With PW91, we obtain for YZn5 (space group P6/mmm, No. 191) a density of states within about 0.2 eV of the Fermi level of 0.318 states/eV per atom.
Calculations on NbPtS4 (space group P2/m, No. 10) with PBE+D3(BJ) yield a density of states within about 0.2 eV of the Fermi level of 0.619 states/eV per atom.
Calculations on AuCu3Sn4 (space group P-3m1, No. 164) with LDA yield a density of states within about 0.2 eV of the Fermi level of 0.352 states/eV per atom.
Calculations on Mn3GeO4 (space group Cm, No. 8) with rev-vdW-DF2 yield a density of states within about 0.2 eV of the Fermi level of 0.469 states/eV per atom, a spin polarisation near the Fermi level of -6.26 % and a largest spin moment on one atom of 4.153 μB.
Calculations on Sr2CrMoO6 (space group Fm-3m) with LDA yield a density of states within about 0.2 eV of the Fermi level of 0.173 states/eV per atom, a spin polarisation near the Fermi level of -95.50 % and a largest spin moment on one atom of 2.184 μB.
With PBEsol, we obtain for Ti2Nb2VN5 (space group R3m) a density of states within about 0.2 eV of the Fermi level of 0.463 states/eV per atom.
Calculations on hexagonal close-packed Os with revTPSS yield a density of states within about 0.2 eV of the Fermi level of 0.573 states/eV per atom and a mean Fermi velocity of 7.987 10⁵ m/s.
Experimentally, NiMnSb (F-43m) has a plasma energy of 4.46 eV (film, 300 K, IR reflectance). Experimentally, NiMnSb (F-43m) at ambient pressure has an ordered moment of 3.79 μB (for Mn, at 15 K, by polarised neutron scattering). Calculations on C1b NiMnSb (at 10 GPa) with PBEsol yield a density of states within about 0.2 eV of the Fermi level of 0.266 states/eV per atom, a mean Fermi velocity of 7.574 10⁵ m/s, a spin polarisation near the Fermi level of 66.28 %, a largest spin moment on one atom of 3.529 μB, a Drude plasma energy (mean over directions) of 5.481 eV and a resistivity times mean free path, ρλ (mean over directions) of 14.67 10⁻¹⁶ Ω m².
With PBE+rVV10L, we obtain for SnMoSe2Te2 (space group P-6m2, No. 187) a density of states within about 0.2 eV of the Fermi level of 0.311 states/eV per atom.
Calculations on ordered Ba0.5Sr0.5TaO3 (space group Amm2, No. 38) with PBE yield a density of states within about 0.2 eV of the Fermi level of 0.243 states/eV per atom.
With PBEsol, we obtain for ordered Ta0.25Nb0.75N (space group Pmmm, No. 47) a density of states within about 0.2 eV of the Fermi level of 0.419 states/eV per atom.
Calculations on SrAg4PSb (space group R3m, No. 160) (-3% biaxial strain in the (0001) plane) with PBEsol yield a density of states within about 0.2 eV of the Fermi level of 0.207 states/eV per atom, an energy relative to the unstrained cell of 21.37 meV/atom and a mean in-plane stress, positive in tension of -5.515 GPa.
Calculations on MnHfSi (space group P63/mmc) with r2SCAN+rVV10 (remark: doubtful) yield a density of states within about 0.2 eV of the Fermi level of 0.914 states/eV per atom.
Calculations on Y2PTe2O (space group P-3m1, No. 164) with PBEsol yield a density of states within about 0.2 eV of the Fermi level of 0.577 states/eV per atom.
With PBEsol, we obtain for RuCo3Si4 (space group R3, No. 146) (+1% biaxial strain in the (0001) plane) a density of states within about 0.2 eV of the Fermi level of 0.614 states/eV per atom, a spin polarisation near the Fermi level of -45.61 % and a largest spin moment on one atom of 0.273 μB.
Calculations on NbSi3C2Ge2 (space group Amm2, No. 38) (at 5 GPa) with rev-vdW-DF2 yield a density of states within about 0.2 eV of the Fermi level of 0.314 states/eV per atom.
Calculations on TiAl (space group P-6m2) (-3% biaxial strain in the (0001) plane) with r2SCAN yield a density of states within about 0.2 eV of the Fermi level of 0.941 states/eV per atom and a mean Fermi velocity of 3.544 10⁵ m/s.
Calculations on Co2IrAg (space group Pmm2, No. 25) with optB88-vdW yield a density of states within about 0.2 eV of the Fermi level of 1.114 states/eV per atom, a mean Fermi velocity of 2.411 10⁵ m/s, a spin polarisation near the Fermi level of -39.27 % and a largest spin moment on one atom of 1.752 μB.
Calculations on TiCrN (space group P3m1, No. 156) (on the lattice of TiWN) with WC (remark: doubtful) yield a density of states within about 0.2 eV of the Fermi level of 0.508 states/eV per atom and a mean Fermi velocity of 3.090 10⁵ m/s.
Calculations on ordered Hf0.5Zr0.5 (space group Pm-3m, No. 221) with WC yield a density of states within about 0.2 eV of the Fermi level of 1.838 states/eV per atom and a mean Fermi velocity of 3.746 10⁵ m/s.
Calculations on Mn6ZnGeC2 (space group P4/mmm, No. 123) (+1% uniaxial strain along [001]) with r2SCAN yield a density of states within about 0.2 eV of the Fermi level of 0.584 states/eV per atom, a spin polarisation near the Fermi level of -27.14 % and a largest spin moment on one atom of 2.526 μB.
With PBEsol, we obtain for face-centered cubic Cd a density of states within about 0.2 eV of the Fermi level of 0.358 states/eV per atom, an elastic constant C11 of 84.69 GPa, an elastic constant C12 of 45.72 GPa and an elastic constant C44 of -0.80 GPa.
Calculations on B2 NbRu with PBE yield a density of states within about 0.2 eV of the Fermi level of 1.619 states/eV per atom and a mean Fermi velocity of 3.147 10⁵ m/s.
With PBEsol, we obtain for PtLiSi (space group F-43m, No. 216) a density of states within about 0.2 eV of the Fermi level of 0.436 states/eV per atom and a mean Fermi velocity of 8.354 10⁵ m/s.
With PBEsol, we obtain for SnSi4CGe4 (space group Cm, No. 8) a density of states within about 0.2 eV of the Fermi level of 0.080 states/eV per atom.
Calculations on AuSb2GaSe5 (space group P3m1, No. 156) with optB88-vdW yield a density of states within about 0.2 eV of the Fermi level of 0.242 states/eV per atom.
With PBEsol, we obtain for rock salt NbC (-1.6% biaxial strain in the (001) plane) a density of states within about 0.2 eV of the Fermi level of 0.349 states/eV per atom, a mean Fermi velocity of 8.363 10⁵ m/s, an energy relative to the unstrained cell of 15.52 meV/atom and a mean in-plane stress, positive in tension of -14.17 GPa.
Calculations on Cd2Bi (space group P63/mmc, No. 194) with PBE (remark: doubtful) yield a density of states within about 0.2 eV of the Fermi level of 0.504 states/eV per atom.
With PBE, we obtain for Co6Zn2BN (space group P4/mmm) a density of states within about 0.2 eV of the Fermi level of 0.916 states/eV per atom and a spin polarisation near the Fermi level of -32.59 %.
Calculations on Cd3CuO4 (space group C2/m, No. 12) with PBE yield a density of states within about 0.2 eV of the Fermi level of 0.249 states/eV per atom, a spin polarisation near the Fermi level of -88.32 % and a largest spin moment on one atom of 0.565 μB.
Calculations on TiMoN2 (space group Pmm2, No. 25) (-1% biaxial strain in the (100) plane) with PBEsol (remark: doubtful) yield a density of states within about 0.2 eV of the Fermi level of 0.070 states/eV per atom.
Calculations on LiMg2 (space group P-3m1, No. 164) (+1.5% uniaxial strain along [11-20]) with r2SCAN yield a density of states within about 0.2 eV of the Fermi level of 0.399 states/eV per atom.